Computed values

CaIn2PbCl6 (R3)
functional: DFT-PBEsol
static dielectric constant: 16.0

TmBi2O4Br (P4/mmm)
functional: PBEsol+U
remark: doubtful: the run may have ended in a false, metastable or unconverged electronic or spin state
net magnetic moment: 0.25 μB per atom

2H-silicon carbide (P63mc), -0.5% uniaxial strain parallel to [11-20]
functional: DFT-r2SCAN
volume: 10.3 Å³ per atom
expt.: unstrained SiC (P63mc): volume 10.34 Å³/atom (diffraction)

Ba2TlTaO6 (Fm-3m), -1.6% uniaxial strain along [001]
functional: PET-OMat-S (machine-learned potential)
remark: without LO-TO splitting
highest zone-center phonon frequency: 776 cm⁻¹

Ag10PtAu (Fmmm), (100)-plane biaxial strain: -1.5%
functional: DFT-r2SCAN
volume: 16.9 Å³ per atom

Nb6Pt3CuNi2 (C2/m)
functional: r2SCAN-L
density of states within about 0.4 eV of the Fermi level: 0.711 states/eV per atom

MgHg3S4 (I-42m)
functional: WC
remark: doubtful: the gap is so narrow that the bands may be inverted
hole mass (harmonic mean over directions): 0.132 m_e

ditantalum silicide (I4/mcm), (001)-plane biaxial strain: -1.5%
functional: PBEsol+SOC
density of states within about 0.2 eV of the Fermi level: 0.414 states/eV per atom

Pt5Cu (P-62m)
functional: PET-OMat-S (machine-learned potential)
volume: 15.2 Å³ per atom

Y2AuZn (P4/mmm)
functional: DFT-r2SCAN
formation energy: -0.67 eV per atom

ScInN2 (P-3m1)
functional: DFT-r2SCAN
mean electron effective mass: 0.44 electron masses

Mg2CdPt3Zn2 (Immm)
functional: DFT-r2SCAN
lowest optical phonon at the zone centre (negative if imaginary): 69.30 cm⁻¹

TiV4W (F-43m)
functional: TM
calculated band gap: 0.00 eV

HfTa2NbC4 (Pmm2)
functional: DFT-r2SCAN
density of states within about 0.2 eV of the Fermi level: 0.308 states/eV per atom

Li7TaO6 (R3), (0001)-plane biaxial strain: -2.4%
functional: HISS
calculated smallest direct gap: 7.275 eV

Ti2Ag (I4/mmm), +2% uniaxial strain parallel to [100]
functional: DFT-r2SCAN
lowest optical phonon at the zone centre (negative if imaginary): 131.9 cm⁻¹

magnesium orthosilicate (P-3m1), (0001) plane strained biaxially by +1.5%, remaining dimensions unchanged
functional: DFT-PBEsol
energy relative to the unstrained cell: 3.215 meV/atom
mean in-plane stress, positive in tension: 3.598 GPa

Cr2AlB (P63/mmc)
functional: DFT-r2SCAN
density of states within about 0.2 eV of the Fermi level: 0.794 states/eV per atom

BaPbHf2O6 (Cm)
functional: DFT-HSE06
calculated band gap: 4.13 eV

Cd4Se2STe (Pm)
functional: TM
hole mass (harmonic mean over directions): 0.233 m_e
energy of mixing from Cd4Se3Te and Cd4S3Te in the Pm structure: 4.407 meV/atom

TiCo2P2 (P-3m1)
functional: vdW-DF3-opt2
density of states within about 0.2 eV of the Fermi level: 0.734 states/eV per atom

Cs2AlH5 (P4/mmm)
functional: SevenNet-0 (machine-learned potential)
lowest optical phonon at the zone centre (negative if imaginary): -395.8 cm⁻¹

SrCa2NAs (P4/mmm)
functional: PET-MAD-S 1.6+D3(BJ) (machine-learned potential)
elastic constant C44: 38.05 GPa
Poisson's ratio (Hill average): 0.186
longitudinal speed of sound in a polycrystal: 5.820 km/s
transverse speed of sound in a polycrystal: 3.614 km/s
elastic Debye temperature: 419.6 K

B3 beryllium sulfide, at 1.5 GPa
functional: DFT-r2SCAN
mean electronic relative permittivity: 4.964
long-wavelength refractive index (mean over directions): 2.228
birefringence (extraordinary less ordinary index): 0.000